When a 2D sheet of CdCl2 in #166 (4 layers) is calculated with r²SCAN+D4, the cleavage energy is 0.16 J/m².
We ran DFT-PBE on SnGe in #186 (remark: doubtful) and found that its shear modulus (Hill average) is 28.48 GPa, its Young's modulus (Hill average) is 70.73 GPa, its elastic constant C11 is 85.52 GPa, its elastic constant C12 is 28.35 GPa, its elastic constant C13 is 20.37 GPa and its elastic constant C33 is 101.7 GPa.
We ran DFT-PBEsol on a neutral P_i center in Ga4PAs3 in #38 (32-atom cell) and found that its calculated gap between filled and empty levels is 0.000 eV.
When LaIrSi3 in I4mm is calculated with DFT-PBE, the lattice constant a is 4.298 Å, the lattice constant c is 9.895 Å, the density is 7.545 g/cm³, the mean distance to the nearest neighbour is 2.550 Å and the shortest distance between two atoms is 2.393 Å. Measurements on LaIrSi3 (I4mm) find a = 4.278, c = 9.831 Å (BaNiSn3 type, powder x-ray diffraction).
We ran optB88-vdW on a C_N center in Ca2N in #166 (8.33% C) and found that its density of states within about 0.4 eV of the Fermi level is 0.354 states/eV per atom.
We ran DFT-HSE06 on ilmenite CdSnO3 in #148 and found that its calculated band gap is 2.74 eV. In the lab, it shows a band gap of 3.07 eV (ilmenite).
When the (10-10) surface of SiC in P63/mmc (5.0 Å film) is calculated with DFT-PBEsol, the mean distance to the nearest neighbour is 1.966 Å, the distance between the film's outermost nuclei is 3.860 Å and the shortest distance between two atoms is 1.953 Å.
We ran DFT-HSE06 on PbCl2(110) in #225 (7.3 Å film) and found that its calculated band gap is 4.11 eV. In the lab, bulk PbCl2 (orthorhombic, Pnma) shows a band gap of 4.86 eV (5 K, from n=1 and n=2 excitons, assumed hydrogenic, exciton series).
When a 2D sheet of 2H-WTe2 (3 layers) is calculated with DFT-PBE, the calculated smallest direct gap is 0.936 eV.
When the (100) surface of GaAlAs2 in Pmn21 (6.1 Å film) is calculated with DFT (LDA), the electron affinity is 4.59 eV.
We ran DFT-PBEsol on BaPtSi3 in #107 and found that its density of states within about 0.4 eV of the Fermi level is 0.317 states/eV per atom.
When Zn substituting for Ga in GaBP2 in R3m (under +1% of biaxial strain in the (0001) plane ({111} on the underlying cubic axes), 1 in 7) is calculated with SCAN (remark: doubtful: it includes the strain energy of another functional's geometry), the substitution energy is 0.56 eV.
We ran MACE-MPA-0 (machine-learned potential) on SiGe(001) in #15 (11.1 Å film, hydrogen-capped) and found that its surface energy relative to the bulk and H2 molecules is 0.334 J/m².
When B2NP(11-20) in #160 (5.8 Å film) is calculated with PET-MAD-S 1.6 (machine-learned potential), the surface energy is -0.03 J/m².
When MgZn3O4(010) in #8 (4.9 Å film) is calculated with DFT-r2SCAN, the calculated band gap is 2.30 eV. In the lab, MgZn3O4 (alloy, P63mc) shows a band gap of 3.83 eV (film, optical absorption).
When MoVSSe3 in #156 (under -1% of biaxial strain in the (0001) plane) is calculated with PBE+D3(BJ), the lattice constant a is 3.216 Å and the lattice constant c is 12.37 Å.
We ran DFT-PBE on the (001) facet of galena (PbS) (12.0 Å film) and found that its ionization potential is 4.51 eV. In experiments on PbS (Fm-3m), the ionisation energy is 5 eV (photoemission threshold).
When a neutral Nb vacancy in ScNbB2 in Pmn21 (32-atom cell) is calculated with DFT-PBEsol, the density of states within about 0.4 eV of the Fermi level is 0.584 states/eV per atom.
We ran DFT-PBE on hcp Tc(10-10) in #194 (7.1 Å film) and found that its density of states within about 0.2 eV of the Fermi level is 1.088 states/eV per atom.
When ZrSiGeO6 in #3 is calculated with DFT-PBEsol, the mean electron effective mass is 0.75 electron masses.
When a 2D sheet of α-PbO (2 layers) is calculated with DFT (LDA), the electron affinity is 2.60 eV.
We ran DFT-r2SCAN on RuVO4(010) in #65 (13.1 Å film) (remark: doubtful: it includes the strain energy of another functional's geometry) and found that its surface energy is 0.67 J/m².
When Ga3AsSb2(100) in #119 (8.4 Å film) is calculated with PBE+D3(BJ), the electron affinity is 4.06 eV.
When RhCo4Ni2 in #160 is calculated with SevenNet-l3i5 (machine-learned potential), the bulk modulus is 217 GPa.
We ran r²SCAN+D3(BJ) on a 2D sheet of Sb2S3 in #62 (1 layer) (remark: doubtful: it includes the strain energy of another functional's geometry) and found that its formation energy is -0.25 eV per atom.
We ran DFT-r2SCAN on ZrTiN2(11-20) in #187 (6.1 Å film) and found that its mean distance to the nearest neighbour is 2.039 Å, its distance between the film's outermost nuclei is 4.719 Å and its shortest distance between two atoms is 1.968 Å.
We ran DFT-r2SCAN on a Mg_Sc center (site 2 of 2) in YSc4N5 in #12 (1 in 12) and found that its calculated widest gap near the Fermi level is 0.640 eV and its calculated gap between filled and empty levels is 0.000 eV.
We ran DFT-PBE on the (11-20) surface of WAlN2 in P3m1 (5.9 Å film) (remark: doubtful: it includes the strain energy of another functional's geometry) and found that its surface energy is 1.42 J/m².
When ZnO in F-43m is calculated with DFT-PBE, the formation energy is -1.41 eV per atom. As measured, ZnO (wurtzite, P63mc) has a formation enthalpy of -83.2 kcal/mol.
When chalcopyrite CuGaSe2(110) in #122 (9.9 Å film) is calculated with WC, the surface energy is 0.46 J/m².
When a thin (110)-oriented layer of GaP (about 10 Å thick) is calculated with DFT-PBE, the electron affinity is 4.36 eV.
We ran DFT (LDA) on a sheet of alpha-GeSe in Pnma (2 layers) and found that its calculated band gap is 0.95 eV. Experimentally, GeSe (Pnma) has a band gap of 1.26 eV (nanostructure, 4 layers, diffuse reflectance).